Calculated properties

Compound, Space group, Theory, Mean atomic volume [A^3/atom], experiment
LiCuO, I4/mmm, r2SCAN, 11.2, volume = 11.50 Å³/atom (diffraction)
tetragonal Ca5Hg3, "I4/mcm, no. 140", r2SCAN, 30.7, volume = 30.81 Å³/atom (diffraction)
tetragonal GdNbRu2, "P4/mmm, no. 123", r2SCAN, 17.9, -
monoclinic SrP2, "P2_1/c, no. 14", r2SCAN, 24.5, -
Tm3Al5O12 garnet, -, r2SCAN, 10.5, -
Ce3Au2Bi2Sb, P63/mmc, r2SCAN+rVV10, 29.0, -
orthorhombic K2PdAs2, "Cmcm, no. 63", r2SCAN, 28.2, -
Fe2WO6, Pbcn, r2SCAN+U, 10.6, volume = 10.59 Å³/atom (diffraction)
monoclinic Zn3TeS2, "Cc, no. 9", r2SCAN, 22.3, -
BiSc(PO4)2, I-4m2, HSE06, 11.9, -
LiAu3Cd, C2/c, r2SCAN, 17.2, -
cubic Sm2TlTe, "Fm-3m, no. 225", HSE06, 28.7, -
Au2InGa2, P63/mmc, r2SCAN+rVV10, 19.8, -
trigonal TiVPbC, "P-3m1, no. 164", r2SCAN, 15.0, -
orthorhombic Ca2Ag5, "Ibam, no. 72", r2SCAN, 21.7, -
LaNi2GeAs, I4mm, r2SCAN, 17.2, -
monoclinic RhPt3Bi8, "P2/m, no. 10", r2SCAN+rVV10, 26.0, -
monoclinic antimony tritelluride, "C2/m, no. 12", r2SCAN+D4, 33.8, "Sb2Te3 (R-3m): volume = 31.97 Å³/atom (302 K, diffraction)"
CuCd2GaSe2S2, Cm, r2SCAN+rVV10, 24.3, -
cubic HfTe3O8, "Ia-3, no. 206", HSE06, 15.6, volume = 14.99 Å³/atom (diffraction)
cubic Sc3MgC, "Pm-3m, no. 221", r2SCAN, 19.6, -
monoclinic Ba3Cd2Bi2Sb2, "C2/m, no. 12", r2SCAN+rVV10, 35.6, -
orthorhombic Cu2MgIn2S5, "C222_1, no. 20", HSE06, 21.8, -
KCuSe2, Pmmm, rev-vdW-DF2, 26.9, -
tetragonal ordered Mg0.2Hg0.8Te, "I-4, no. 82", r2SCAN, 35.1, -
trigonal CaCo2F6, "P-31m, no. 162", r2SCAN+U, 13.1, -
HfSe2S, P-1, r2SCAN+rVV10, 22.3, -
tetragonal MgZnSn2As4, "I-4, no. 82", r2SCAN+rVV10, 26.1, -
orthorhombic Ca2HfO4, "Pbam, no. 55", r2SCAN0, 13.0, -
hexagonal Hf6PtAl2, "P-62m, no. 189", r2SCAN, 20.1, -
monoclinic Cs3LuI6, "C2, no. 5", r2SCAN+rVV10, 56.8, -
monoclinic Cu2CdIn2S5, "Cm, no. 8", HSE06, 22.3, -